Relaxed structures from a DFT study of Cl on As's site in BAs (F-43m)

They can include metastable forms and reference structures, such as a clean host or a free molecule. Learned potentials proposed many of the starting structures, and made any amorphous part.

A periodic cell (As26B27Cl, charge -3, net moment 1 μB), relaxed in HSE06:
54
Lattice="-7.1767 0 7.1767 0 7.1767 7.1767 -7.1767 7.1767 0" pbc="T T T"
B -2.376 2.373 0.006
B -7.176 4.802 2.404
B -9.556 7.176 2.394
B -0.142 2.542 2.576
B -4.613 7.018 2.597
As -3.592 3.588 3.564
As -5.945 6.001 3.576
As -8.352 8.38 3.58
B -7.169 2.378 4.83
B -9.558 4.787 4.799
B -4.818 4.771 4.767
B -11.97 7.182 4.817
B -7.175 7.168 4.786
B -9.578 9.537 4.766
As -3.592 5.966 5.949
As -5.952 3.588 5.981
As -8.363 5.985 5.998
As -10.757 8.403 5.981
As -5.977 8.373 5.972
As -8.387 10.764 5.956
B -4.564 2.611 7.043
B -0.082 7.105 7.096
B -11.969 4.803 7.179
B -7.161 4.762 7.195
B -9.591 7.184 7.189
B -4.779 7.167 7.173
B -7.183 9.572 7.173
B -9.562 11.976 7.202
Cl -13.282 8.29 7.843
As -8.357 3.572 8.39
As -10.793 6.008 8.396
As -5.97 5.969 8.376
As -8.381 8.384 8.376
As -3.586 8.359 8.363
As -10.741 10.781 8.376
As -5.992 10.769 8.367
As -8.364 13.163 8.355
B -9.584 4.778 9.522
B -7.173 7.179 9.575
B -9.57 9.579 9.594
B -4.786 9.561 9.572
B -11.944 11.956 9.586
As -8.388 5.973 10.738
As -10.783 8.347 10.749
As -5.985 8.368 10.769
As -13.157 10.747 10.755
As -8.35 10.766 10.77
As -10.756 13.171 10.768
B -7.17 4.773 11.941
B -9.584 7.187 11.945
B -11.944 9.571 11.967
As -8.397 8.343 13.126
As -13.189 13.125 13.127
As -10.759 10.764 13.169

A periodic cell (As26B27Cl), relaxed in HSE06:
54
Lattice="-7.1767 0 7.1767 0 7.1767 7.1767 -7.1767 7.1767 0" pbc="T T T"
B -2.392 2.39 0.007
B -4.801 4.798 0.007
B -2.394 0.003 2.398
B -4.788 2.402 2.397
B -7.187 4.799 2.397
B -2.396 4.793 2.401
B -4.763 7.165 2.506
B -7.207 9.6 2.508
As -3.594 3.597 3.588
As -6.001 5.985 3.606
As -8.384 8.364 3.606
B -4.79 0.011 4.796
B -7.181 2.4 4.796
B -2.386 2.4 4.779
B -9.573 4.793 4.793
B -4.792 4.804 4.779
B -7.184 7.184 4.812
B -4.787 9.579 4.812
As -5.979 3.608 5.967
As -8.382 5.986 5.992
As -3.592 5.989 5.983
As -10.757 8.387 5.965
As -5.985 8.381 5.997
As -8.379 10.776 5.984
B -4.577 2.61 6.995
B -0.217 6.974 6.992
B -7.17 4.789 7.184
B -2.397 4.794 7.188
B -9.578 7.197 7.185
B -4.785 7.182 7.189
B -7.185 9.582 7.188
As -8.357 3.576 8.364
As -10.789 6.009 8.364
As -5.982 5.987 8.377
As -8.379 8.387 8.377
As -3.591 8.378 8.377
As -10.765 10.778 8.371
As -5.99 10.776 8.378
As -8.382 13.164 8.371
Cl -13.158 8.383 8.645
B -4.784 4.789 9.573
B -7.182 7.185 9.574
B -9.577 9.583 9.575
As -8.377 5.99 10.765
As -10.763 8.397 10.783
As -5.985 8.382 10.766
As -13.146 10.78 10.783
As -8.377 10.774 10.765
As -10.771 13.166 10.767
B -7.179 4.782 11.955
B -9.584 7.189 11.956
As -8.388 8.376 13.143
As -13.168 13.154 13.142
As -10.766 10.778 13.168

A periodic cell (As26B27Cl, charge -1, net moment 1 μB), relaxed in HSE06 with forces of up to 0.30 eV/Å left:
54
Lattice="-7.1767 0 7.1767 0 7.1767 7.1767 -7.1767 7.1767 0" pbc="T T T"
B -2.387 2.394 0.022
B -4.784 4.789 0.018
B -4.78 2.395 2.412
B -0.059 2.452 2.441
B -7.17 4.791 2.414
B -9.563 7.174 2.409
B -4.613 7.02 2.581
As -3.588 3.6 3.595
As -5.963 5.986 3.594
As -8.358 8.375 3.585
B -7.166 2.388 4.833
B -9.56 4.787 4.804
B -4.8 4.791 4.798
B -11.956 7.182 4.819
B -7.166 7.18 4.793
B -9.554 9.565 4.777
B -4.78 9.567 4.794
As -5.957 3.604 5.991
As -8.361 5.989 5.99
As -3.583 5.982 5.985
As -10.744 8.388 5.988
As -5.975 8.376 5.989
As -8.372 10.774 5.984
B -4.58 2.581 7.054
B -0.186 6.995 7.057
B -7.169 4.783 7.2
B -9.563 7.185 7.194
B -4.777 7.177 7.191
B -7.173 9.576 7.188
B -9.564 11.966 7.206
Cl -13.432 8.652 8.29
As -8.398 3.62 8.391
As -10.768 5.994 8.38
As -5.971 5.984 8.386
As -8.365 8.381 8.384
As -3.585 8.371 8.386
As -10.742 10.773 8.386
As -5.98 10.768 8.385
As -8.372 13.147 8.388
B -9.574 4.796 9.57
B -7.17 7.181 9.588
B -9.562 9.572 9.591
B -11.948 11.96 9.584
As -8.377 5.99 10.771
As -10.762 8.369 10.768
As -5.976 8.376 10.786
As -13.153 10.757 10.761
As -8.359 10.763 10.784
As -10.761 13.161 10.78
B -9.572 7.199 11.973
B -14.343 11.957 11.953
As -8.386 8.363 13.164
As -10.765 10.766 13.165
As -13.164 13.149 13.166

A periodic cell (As26B27Cl, charge +2), relaxed in DD-RSH-CAM with forces of up to 0.16 eV/Å left:
54
Lattice="-7.1767 0 7.1767 0 7.1767 7.1767 -7.1767 7.1767 0" pbc="T T T"
B -4.78 2.395 2.395
B -2.391 4.788 2.421
B -0.121 2.513 2.514
B -4.685 7.069 2.492
As -3.59 3.585 3.587
As -6.001 5.965 3.604
As -8.39 8.354 3.607
B -2.391 2.414 4.795
B -4.763 4.786 4.792
B -0.014 4.791 4.796
B -7.167 7.186 4.8
B -2.385 7.162 4.794
B -4.789 9.561 4.798
As -6.014 3.607 5.959
As -8.375 5.979 5.965
As -3.588 5.988 5.984
As -10.745 8.341 5.959
As -5.977 8.373 5.986
As -8.365 10.765 5.986
B -4.645 2.531 7.028
B -0.093 7.073 7.075
B -7.173 4.804 7.184
B -2.388 4.79 7.166
B -9.55 7.179 7.184
B -4.782 7.18 7.182
B -7.172 9.568 7.181
B -2.404 9.568 7.182
B -4.782 11.944 7.182
As -8.387 3.606 8.34
As -10.748 5.965 8.341
As -5.981 5.993 8.367
Cl -13.167 8.334 8.437
As -8.36 8.372 8.367
As -3.594 8.377 8.367
As -10.747 10.783 8.39
As -5.976 10.756 8.367
As -8.382 13.144 8.391
B -4.793 4.797 9.561
B -7.176 7.177 9.573
B -2.398 7.188 9.562
B -9.559 9.557 9.561
B -7.165 11.95 9.564
As -5.977 8.375 10.748
As -8.365 5.987 10.763
As -10.751 8.392 10.776
As -13.132 10.783 10.779
As -8.374 10.765 10.75
As -10.76 13.157 10.751
B -4.785 7.181 11.943
B -7.172 9.565 11.943
B -9.567 11.961 11.952
As -8.38 8.404 13.143
As -10.759 10.767 13.142
As -13.12 13.145 13.141

A periodic cell (As26B27Cl, charge +1, net moment 1 μB), relaxed in DD-RSH-CAM:
54
Lattice="-7.1767 0 7.1767 0 7.1767 7.1767 -7.1767 7.1767 0" pbc="T T T"
B -2.4 2.394 0.013
B -4.796 4.79 0.013
B -2.4 0.011 2.399
B -4.788 2.402 2.4
B -7.179 4.79 2.397
B -2.397 4.793 2.41
B -4.764 7.162 2.49
B -7.207 9.603 2.491
As -3.595 3.596 3.59
As -6.005 5.984 3.609
As -8.384 8.363 3.609
B -4.792 0.013 4.785
B -7.179 2.397 4.784
B -2.388 2.407 4.783
B -9.573 4.793 4.793
B -4.784 4.803 4.782
B -0.01 4.784 4.783
B -7.182 7.185 4.814
B -2.406 7.18 4.783
B -4.788 9.578 4.814
As -6 3.613 5.966
As -8.383 5.985 5.99
As -3.597 5.993 5.985
As -10.754 8.369 5.965
As -5.985 8.381 5.996
As -8.374 10.771 5.986
B -4.591 2.6 6.998
B -0.204 6.986 6.996
B -7.175 4.797 7.19
B -2.397 4.794 7.173
B -9.571 7.193 7.19
B -4.788 7.184 7.19
B -7.182 9.579 7.19
As -8.364 3.583 8.362
As -10.784 6.004 8.363
As -5.984 5.992 8.378
As -8.375 8.383 8.378
As -3.595 8.38 8.378
As -10.754 10.79 8.386
As -5.987 10.771 8.378
As -8.393 13.151 8.386
Cl -13.16 8.382 8.61
B -4.791 4.797 9.574
B -7.182 7.185 9.576
B -9.57 9.576 9.575
As -8.376 5.991 10.767
As -10.762 8.401 10.786
As -5.985 8.382 10.762
As -13.142 10.781 10.786
As -8.378 10.775 10.765
As -10.769 13.165 10.767
As -8.394 8.394 13.142
As -13.148 13.15 13.142
As -10.765 10.778 13.167

A periodic cell (As26B27Cl, net moment 2 μB), relaxed in DD-RSH-CAM with forces of up to 0.14 eV/Å left:
54
Lattice="-7.1767 0 7.1767 0 7.1767 7.1767 -7.1767 7.1767 0" pbc="T T T"
B -2.391 2.39 0.008
B -4.801 4.802 0.008
B -2.388 0.01 2.395
B -4.785 2.407 2.395
B -7.18 4.806 2.394
B -2.396 4.792 2.409
B -4.778 7.178 2.505
B -7.191 9.583 2.506
As -3.593 3.597 3.597
As -5.995 5.981 3.615
As -8.385 8.368 3.613
B -9.574 4.794 4.789
B -4.796 4.806 4.79
B -7.183 7.183 4.817
B -2.412 7.193 4.786
B -9.558 9.57 4.785
B -4.788 9.579 4.817
B -7.174 11.957 4.789
As -5.989 3.604 5.958
As -8.384 5.981 5.993
As -3.592 5.989 5.989
As -10.757 8.378 5.954
As -5.985 8.381 6
As -8.379 10.775 5.989
B -4.597 2.584 6.968
B -0.195 7.003 6.969
B -7.17 4.784 7.186
B -9.58 7.197 7.185
B -4.786 7.182 7.192
B -7.184 9.581 7.19
B -9.574 11.97 7.204
As -8.351 3.568 8.369
As -10.794 6.015 8.368
As -5.985 5.986 8.377
As -8.381 8.384 8.376
As -3.59 8.381 8.377
As -10.766 10.778 8.36
As -5.987 10.779 8.376
As -8.381 13.163 8.359
Cl -13.158 8.383 8.706
B -4.792 4.782 9.571
B -7.187 7.182 9.572
B -9.585 9.577 9.572
As -8.377 5.991 10.773
As -10.762 8.393 10.79
As -5.986 8.383 10.753
As -13.151 10.782 10.792
As -8.381 10.778 10.755
As -10.768 13.163 10.755
B -4.791 7.189 11.953
B -7.182 9.577 11.954
As -8.389 8.386 13.132
As -13.159 13.159 13.135
As -10.763 10.781 13.169

A periodic cell (As26B27Cl, charge -1, net moment 3 μB), relaxed in DD-RSH-CAM with forces of up to 0.15 eV/Å left:
54
Lattice="-7.1767 0 7.1767 0 7.1767 7.1767 -7.1767 7.1767 0" pbc="T T T"
B -2.38 2.38 0.008
B -4.796 4.795 0.008
B -4.786 2.39 2.399
B -7.17 4.799 2.399
B -9.556 7.181 2.4
B -0.156 2.555 2.583
B -4.617 7.027 2.584
As -3.586 3.589 3.576
As -5.971 5.99 3.597
As -8.367 8.381 3.599
B -7.169 2.384 4.809
B -9.561 4.792 4.8
B -4.801 4.779 4.783
B -11.97 7.183 4.81
B -7.174 7.18 4.798
B -9.575 9.551 4.784
B -4.777 9.574 4.801
As -5.97 3.601 5.982
As -8.368 5.986 5.997
As -3.588 5.976 5.967
As -10.754 8.382 5.983
As -5.976 8.376 5.984
As -8.377 10.764 5.966
B -4.609 2.568 7.064
B -0.056 7.118 7.103
B -7.167 4.779 7.198
B -9.574 7.186 7.199
B -4.777 7.175 7.18
B -7.178 9.576 7.18
B -9.554 11.975 7.193
Cl -13.268 8.242 7.953
As -8.366 3.58 8.383
As -10.773 5.987 8.383
As -5.971 5.983 8.377
As -8.369 8.382 8.377
As -3.584 8.369 8.374
As -10.737 10.791 8.381
As -5.984 10.768 8.374
As -8.368 13.162 8.364
B -9.573 4.781 9.541
B -7.176 7.177 9.578
B -9.56 9.579 9.584
B -11.952 11.966 9.583
As -8.38 5.972 10.751
As -10.766 8.38 10.766
As -5.982 8.37 10.768
As -13.15 10.757 10.763
As -8.357 10.773 10.773
As -10.759 13.17 10.773
B -14.346 11.949 11.949
B -9.578 7.183 11.952
As -8.395 8.354 13.129
As -13.176 13.13 13.127
As -10.757 10.771 13.169

A periodic cell (As26B27Cl, charge -2, net moment 2 μB), relaxed in DD-RSH-CAM with forces of up to 0.13 eV/Å left:
54
Lattice="-7.1767 0 7.1767 0 7.1767 7.1767 -7.1767 7.1767 0" pbc="T T T"
B -2.379 2.376 0.009
B -4.799 4.795 0.009
B -4.786 2.39 2.401
B -7.175 4.799 2.406
B -9.555 7.177 2.407
B -0.144 2.543 2.57
B -4.633 7.039 2.567
As -3.584 3.59 3.574
As -5.968 5.995 3.585
As -8.357 8.383 3.585
B -7.168 2.383 4.829
B -9.561 4.791 4.802
B -4.806 4.777 4.777
B -11.969 7.185 4.829
B -7.174 7.179 4.796
B -2.406 7.182 4.777
B -9.574 9.544 4.778
As -5.948 3.601 5.985
As -8.365 5.988 5.997
As -3.585 5.966 5.97
As -10.753 8.402 5.985
As -5.977 8.376 5.984
As -8.385 10.768 5.968
B -4.58 2.593 7.063
B -0.08 7.095 7.113
B -7.162 4.774 7.196
B -9.578 7.191 7.196
B -4.775 7.17 7.182
B -7.182 9.577 7.182
B -9.555 11.974 7.214
Cl -13.245 8.277 7.891
As -8.36 3.576 8.38
As -10.777 5.994 8.379
As -5.967 5.976 8.381
As -8.376 8.385 8.381
As -3.583 8.364 8.375
As -10.745 10.783 8.382
As -5.989 10.768 8.375
As -8.363 13.166 8.366
B -9.572 4.782 9.535
B -7.173 7.179 9.58
B -9.567 9.583 9.593
B -11.946 11.96 9.592
As -8.381 5.972 10.751
As -10.775 8.374 10.757
As -5.982 8.37 10.777
As -13.158 10.752 10.756
As -8.354 10.77 10.779
As -10.76 13.173 10.778
B -11.954 9.575 11.973
B -14.346 11.947 11.953
As -8.399 8.34 13.133
As -13.188 13.128 13.134
As -10.759 10.768 13.169

A periodic cell (As26B27Cl, charge -4), relaxed in DD-RSH-CAM:
54
Lattice="-7.1767 0 7.1767 0 7.1767 7.1767 -7.1767 7.1767 0" pbc="T T T"
B -2.362 2.367 0.011
B -4.795 4.795 0.011
B -7.169 4.79 2.408
B -9.55 7.168 2.409
B -0.121 2.503 2.563
B -4.641 7.04 2.574
As -3.577 3.583 3.56
As -5.945 6.003 3.571
As -8.337 8.391 3.57
B -7.152 2.365 4.834
B -9.56 4.777 4.798
B -4.807 4.772 4.761
B -11.975 7.181 4.837
B -7.182 7.16 4.788
B -9.565 9.53 4.765
As -3.577 5.962 5.945
As -8.377 10.759 5.947
As -5.942 3.593 5.967
As -8.367 5.974 6.001
As -10.745 8.394 5.966
As -5.972 8.363 5.97
B -4.598 2.559 7.066
B -0.079 7.076 7.088
B -7.156 4.75 7.194
B -9.589 7.181 7.194
B -4.773 7.158 7.175
B -7.178 9.562 7.174
B -9.55 11.966 7.208
Cl -13.177 8.31 7.723
As -8.335 3.546 8.404
As -10.792 6.002 8.405
As -5.963 5.962 8.377
As -8.374 8.372 8.375
As -3.578 8.35 8.368
As -10.74 10.769 8.378
As -5.986 10.758 8.369
As -8.355 13.161 8.367
B -9.57 4.77 9.519
B -7.163 7.173 9.581
B -9.566 9.565 9.591
B -4.784 9.551 9.579
B -11.946 11.942 9.591
As -8.379 5.96 10.734
As -10.785 8.34 10.746
As -13.177 10.723 10.74
As -5.975 8.36 10.764
As -8.345 10.751 10.769
As -10.766 13.166 10.77
B -9.571 7.186 11.942
B -14.331 11.94 11.935
B -11.943 9.569 11.964
As -8.388 8.332 13.131
As -13.183 13.116 13.124
As -10.757 10.755 13.175

A periodic cell (As26B27Cl, charge -3, net moment 1 μB), relaxed in DD-RSH-CAM:
54
Lattice="-7.1767 0 7.1767 0 7.1767 7.1767 -7.1767 7.1767 0" pbc="T T T"
B -2.377 2.373 0.007
B -7.175 4.8 2.402
B -9.557 7.177 2.395
B -0.142 2.54 2.576
B -4.617 7.021 2.593
As -3.591 3.587 3.563
As -5.949 6 3.576
As -8.353 8.379 3.579
B -7.169 2.377 4.83
B -9.558 4.785 4.797
B -4.817 4.772 4.766
B -11.972 7.182 4.816
B -7.176 7.17 4.787
B -9.578 9.537 4.767
As -3.591 5.967 5.948
As -5.957 3.589 5.979
As -8.364 5.983 5.996
As -10.758 8.398 5.978
As -5.978 8.373 5.971
As -8.385 10.764 5.953
B -4.571 2.604 7.044
B -0.073 7.111 7.103
B -11.97 4.802 7.179
B -7.162 4.763 7.196
B -9.59 7.184 7.19
B -4.779 7.168 7.173
B -7.183 9.571 7.172
B -9.56 11.975 7.202
Cl -13.273 8.293 7.862
As -8.358 3.572 8.388
As -10.792 6.005 8.393
As -5.971 5.97 8.376
As -8.379 8.383 8.375
As -3.586 8.36 8.362
As -10.742 10.781 8.378
As -5.991 10.767 8.366
As -8.363 13.165 8.356
B -9.584 4.779 9.525
B -7.173 7.18 9.577
B -9.569 9.577 9.592
B -4.786 9.561 9.573
B -11.946 11.956 9.586
As -8.386 5.973 10.738
As -10.783 8.349 10.749
As -5.986 8.368 10.766
As -13.158 10.747 10.754
As -8.349 10.765 10.768
As -10.757 13.171 10.766
B -7.169 4.775 11.942
B -9.581 7.188 11.945
B -11.945 9.572 11.967
As -8.395 8.344 13.129
As -13.188 13.128 13.128
As -10.758 10.764 13.168

A periodic cell (As26B27Cl), relaxed in DD-RSH-CAM with forces of up to 0.10 eV/Å left:
54
Lattice="-7.1767 0 7.1767 0 7.1767 7.1767 -7.1767 7.1767 0" pbc="T T T"
B -2.393 2.391 0.007
B -4.798 4.797 0.006
B -4.789 2.402 2.398
B -7.186 4.797 2.399
B -2.398 4.795 2.403
B -9.569 7.181 2.4
B -4.767 7.171 2.497
B -7.206 9.598 2.498
As -3.595 3.595 3.59
As -6 5.987 3.603
As -8.381 8.367 3.604
B -4.788 0.009 4.795
B -7.182 2.4 4.796
B -2.388 2.397 4.781
B -9.574 4.793 4.793
B -4.793 4.804 4.779
B -7.183 7.184 4.811
B -2.408 7.188 4.78
B -4.787 9.58 4.811
As -5.984 3.608 5.968
As -8.381 5.986 5.991
As -3.592 5.988 5.985
As -10.761 8.383 5.969
As -5.985 8.382 5.997
As -8.377 10.774 5.984
B -4.585 2.605 7.001
B -0.216 6.978 6.995
B -7.172 4.791 7.184
B -2.397 4.792 7.19
B -9.577 7.195 7.183
B -4.785 7.182 7.19
B -7.185 9.581 7.19
As -8.36 3.579 8.363
As -10.789 6.011 8.364
As -5.981 5.987 8.378
As -8.38 8.384 8.378
As -3.591 8.378 8.379
As -10.764 10.777 8.375
As -5.988 10.776 8.377
As -8.382 13.162 8.375
Cl -13.154 8.389 8.626
B -7.181 7.185 9.574
B -9.576 9.582 9.577
B -11.962 11.965 9.576
As -8.376 5.991 10.767
As -10.764 8.397 10.782
As -5.985 8.382 10.769
As -13.148 10.775 10.781
As -8.377 10.775 10.766
As -10.769 13.165 10.765
B -7.176 4.783 11.956
As -8.388 8.379 13.144
As -13.164 13.157 13.146
As -10.766 10.777 13.168

A periodic cell (As26B27Cl, charge -1, net moment 1 μB), relaxed in DD-RSH-CAM:
54
Lattice="-7.1767 0 7.1767 0 7.1767 7.1767 -7.1767 7.1767 0" pbc="T T T"
B -2.388 2.394 0.024
B -4.784 4.788 0.019
B -4.78 2.395 2.413
B -0.053 2.445 2.435
B -7.17 4.79 2.415
B -9.564 7.174 2.411
B -4.617 7.023 2.579
As -3.588 3.6 3.594
As -5.965 5.988 3.592
As -8.355 8.376 3.583
B -7.166 2.389 4.834
B -9.561 4.787 4.804
B -4.799 4.791 4.797
B -11.957 7.183 4.82
B -7.166 7.181 4.794
B -9.555 9.564 4.777
B -4.779 9.567 4.795
As -5.96 3.606 5.991
As -8.361 5.989 5.989
As -3.583 5.982 5.984
As -10.747 8.388 5.99
As -5.975 8.376 5.989
As -8.372 10.774 5.982
B -4.586 2.582 7.061
B -0.183 6.998 7.064
B -7.17 4.784 7.201
B -9.563 7.185 7.195
B -4.777 7.177 7.191
B -7.174 9.576 7.188
B -9.564 11.966 7.206
Cl -13.427 8.644 8.275
As -8.395 3.618 8.39
As -10.769 5.995 8.379
As -5.97 5.985 8.386
As -8.365 8.382 8.384
As -3.586 8.371 8.386
As -10.743 10.773 8.389
As -5.981 10.767 8.385
As -8.372 13.148 8.392
B -9.573 4.795 9.569
B -7.17 7.182 9.588
B -9.562 9.572 9.592
B -11.948 11.961 9.586
As -8.377 5.99 10.769
As -10.763 8.369 10.768
As -5.976 8.377 10.786
As -13.152 10.753 10.758
As -8.359 10.763 10.784
As -10.762 13.161 10.779
B -9.57 7.198 11.973
B -14.342 11.956 11.951
As -8.386 8.365 13.165
As -10.765 10.765 13.165
As -13.163 13.149 13.167

A periodic cell (As26B27Cl, charge +1, net moment 1 μB), relaxed in r2SCAN with forces of up to 0.19 eV/Å left:
54
Lattice="-7.1767 0 7.1767 0 7.1767 7.1767 -7.1767 7.1767 0" pbc="T T T"
B -2.409 4.79 2.402
B -4.771 7.079 2.428
B -0.202 2.564 2.574
As -3.598 3.583 3.581
As -6.002 5.949 3.593
As -8.398 8.354 3.598
B -2.396 2.395 4.783
B -4.79 4.787 4.778
B -0.017 4.791 4.793
B -7.176 7.174 4.786
B -2.401 7.167 4.782
B -4.802 9.55 4.782
As -5.988 3.597 5.963
As -8.383 5.977 5.968
As -3.595 5.976 5.973
As -10.759 8.372 5.964
As -5.99 8.363 5.977
As -8.377 10.76 5.977
B -4.582 2.597 6.985
B -7.245 14.232 7.147
B -7.174 4.793 7.171
B -2.393 4.79 7.174
B -9.574 7.181 7.173
B -4.789 7.173 7.174
B -7.184 9.564 7.176
B -2.409 9.554 7.177
B -4.792 11.934 7.171
As -8.392 3.596 8.335
As -10.768 5.96 8.337
As -5.989 5.984 8.363
Cl -13.218 8.123 8.423
As -8.377 8.366 8.363
As -3.6 8.365 8.367
As -5.988 10.749 8.366
As -10.755 10.78 8.363
As -8.395 13.125 8.382
B -4.793 4.789 9.554
B -7.185 7.175 9.569
B -2.405 7.174 9.561
B -9.578 9.562 9.556
B -4.79 9.563 9.57
B -7.187 11.936 9.571
As -10.788 8.376 10.738
As -8.38 5.979 10.757
As -5.986 8.367 10.756
As -8.385 10.748 10.761
As -13.151 10.772 10.764
As -10.773 13.153 10.758
B -4.791 7.182 11.961
B -7.175 9.562 11.963
B -9.576 11.955 11.955
As -10.77 10.75 13.136
As -13.146 13.137 13.145
As -8.372 8.376 13.159
